How well do first-principles methods describe SrSe (Fm-3m)?

Density
- calculated, DFT-LDA: 4.793 g/cm³
- experiment: 4.54 g/cm³

Volume
- calculated, r2SCAN meta-GGA: 30.85 Å³/atom
- calculated, DFT-LDA: 28.86 Å³/atom
- calculated, PET-OMat-S (machine-learned potential): 31.32 Å³/atom
- experiment: 30.23 Å³/atom (diffraction)

Electronic dielectric constant
- calculated, DFT-LDA: 5.564
- calculated, PBE+D3(BJ): 5.364
- experiment: 4.9 (rock-salt)